DFT results

Cu2ZnGeTe4 (space group I-4), +1.6% biaxial strain in the (001) plane by MACE-MPA-0 (machine-learned potential) => V/N 29 A^3/atom
ordered GaAs₀.₆Sb₀.₄ (space group #8), ε_biax = -2.25% in the (001) plane by DFT-PBE => V/N 26 A^3/atom
Sr2HfRuO6 (space group I4/m), -1.2% uniaxial strain along [110] by SevenNet-l3i5 (machine-learned potential) => V/N 13 A^3/atom
TiCu (space group #166) by DFT (r2SCAN) (remark: doubtful: it includes the strain energy of another functional's geometry) => formation energy per atom 0.2 eV per atom; vs experimental value: TiCu (P4/nmm): formation enthalpy -19.2 kJ/mol (powder, high-temperature calorimetry)
Ge3N4 (space group P63/m), at 20 GPa by HSE06@PBE => calculated VBM–CBM gap 4.6 eV
ordered Co₂Si₀.₅Ge₀.₅ (space group #187) by r2SCAN+rVV10 (remark: doubtful: it includes the strain energy of another functional's geometry) => formation energy per atom -0.1 eV per atom
PbCaHf2O6 (space group I-42m) by r2SCAN+rVV10 => hole eff. mass (directional harmonic avg.) 1.299 mₑ
Sr2HfPbO6 (space group Pmm2) by DFT (r2SCAN) (remark: doubtful) => hole eff. mass (directional harmonic avg.) 0.785 mₑ